Calculated properties

## Heusler LiIrGa2
PBE results
volume: 14.1 Å³/atom
lab value: volume 13.53 Å³/atom (diffraction)

## BaH2B2O5 [#8]
PBE results
calculated band gap: 3.99 eV